How well do first-principles methods describe RbInP2O7 (P21/c)?

Volume. Calculations give 14.79 Å³/atom with DFT (r2SCAN). Measurements give 14.66 Å³/atom (293 K, diffraction).